Rb2MoS4 (dirubidium tetrathiomolybdate) in Pnma was studied in r2SCAN+rVV10, where its shear elastic modulus equals 10.6 GPa, its elastic modulus equals 26.7 GPa, its Poisson ratio equals 0.26, its crystal density equals 3.18 g/cm^3, its bulk modulus B equals 18.9 GPa and its A^U equals 0.24.
YZr2B6 in P6/mmm was studied in r2SCAN, where its ħω_p equals 5.09 eV, its rms electron group velocity at EF equals 8.10 ×10⁵ m/s, its ρλ equals 15.5 ×10⁻¹⁶ Ω m², its smallest principal plasma frequency equals 4.77 eV, its Drude plasma energy (maximum over directions) equals 5.24 eV and its product of bulk resistivity and mean free path (ρ0λ) along the optimal axis equals 14.5 ×10⁻¹⁶ Ω m².
Within r2SCAN, PrGaTeO6 in P-31c is found to have a Te–O nearest-neighbor distance of 1.93 Å, a Ga–O nearest-neighbor distance of 1.98 Å and a Pr–O nearest-neighbor distance of 2.43 Å.
AgIn5Te8 in P-42m was studied in r2SCAN + spin-orbit coupling, where its Eg (r2SCAN+SOC) equals 0.58 eV. As measured, it has a band gap of 1.11 eV (optical).
AcBiAs2 in Pm was studied in r2SCAN+rVV10, where its energy separation between the two highest valence bands equals 0.80 eV.
Within r2SCAN+rVV10, Fr2KLaCl6 in Fm-3m is found to have a La–Cl nearest-neighbor distance of 2.76 Å, a K–Cl nearest-neighbor distance of 2.93 Å and a Fr–Cl nearest-neighbor distance of 4.03 Å.
Cd2V2O7 (cadmium pyrovanadate) in P-1 was studied in r2SCAN + spin-orbit coupling, where its SOC-induced valence-band spin splitting equals 0.00 meV, its spin-splitting parameter α of the valence band equals 0.00 eV Å, its SOC-induced conduction-band spin splitting equals 0.00 meV and its coefficient α of the linear-in-k spin splitting in the conduction band equals 0.00 eV Å.
AuAsO4 in C2/c was studied in r2SCAN, where its me* at 21° from c equals 2.8 m₀, its effective mass of conduction electrons along a direction inclined 21° to the reciprocal lattice vector a* equals 4.8 m₀ and its electron effective mass along b equals 5.2 m₀.
Within r2SCAN+rVV10, C6H16I4N2Pb in P21/c is found to have a hole effective mass along the b axis of 0.43 m₀, a hole effective mass along c of 0.51 m₀ and an effective mass of holes normal to the (100) plane of 11 m₀.
Zn3As2O6 in Pbam was studied in HSE06, where its computed minimum direct energy gap equals 4.81 eV and its computed energy gap including spin-orbit interaction equals 4.80 eV.
NaVO(AsO4) in P21/c was studied in r2SCAN+U, where its ΔE to next VB (same spin) equals 0.00 eV.
Within r2SCAN, SrNiN3 in C2/m is found to have an elastic tensor component C11 of 102 GPa, an elastic tensor component C12 of 27.8 GPa, an elastic tensor component C13 of 21.7 GPa, an elastic tensor component C22 of 51.5 GPa, an elastic tensor component C23 of 28.1 GPa and an elastic tensor component C33 of 115 GPa.
Within r2SCAN, Ba5Pd2Ga in I4/mcm is found to have a bulk elastic modulus of 23 GPa.
Pt in R-3m was studied in r2SCAN, where its computed energy gap equals 0.00 eV. When Pt (Fm-3m) is measured, the band gap is 0 eV (a metal, no gap).
Sc2Mn3Ge in Ama2 was studied in r2SCAN, where its atomic volume equals 16.8 Å^3/atom.
Fe2V2O7 in C2/m was studied in r2SCAN+U, where its elastic tensor component C44 equals 35.2 GPa, its elastic tensor component C55 equals 46.3 GPa, its elastic tensor component C66 equals 40.5 GPa, its elastic tensor component C15 equals 6.6 GPa, its elastic tensor component C25 equals 10.2 GPa and its elastic tensor component C35 equals -7.9 GPa.